At the r2SCAN+rVV10 level, ordered ZnTe0.5S0.5 (No. 122) shows a binding energy of the lowest exciton with the ions' screening of 0.0171 eV, a radius of the lowest exciton with the ions' screening of 41.9 Å, a phonon energy under which nine tenths of the ions' screening lies of 40 meV and a share by which the ions weaken the binding of the lowest exciton, be it direct or indirect of 45 %. Experiment gives Ag2Te (P21/c) a bulk modulus of 66.48 GPa (monoclinic beta-Ag2Te, powder, 300 K, high-pressure XRD). At the r2SCAN+rVV10 level, β-Ag2Te (P21/c) shows a bulk modulus of 66 GPa. According to DFT-r2SCAN, LiLuTeS (P3m1) has a volume of 25.6 Å³/atom. According to G₀W₀@r2SCAN (with r2SCAN's spin-orbit coupling added), CuAu-I In0.5Al0.5As has a calculated least direct gap by G0W0 with spin-orbit coupling of 1.55 eV and a calculated excess of the least direct gap over the band gap by G0W0 with spin-orbit coupling of 0.00 eV.